C5H16NO5P (P-1): calculated and measured properties

Volume: expt.: 8.46 Å³/atom (193 K, diffraction) | calculated: r²SCAN+rVV10 7.89 Å³/atom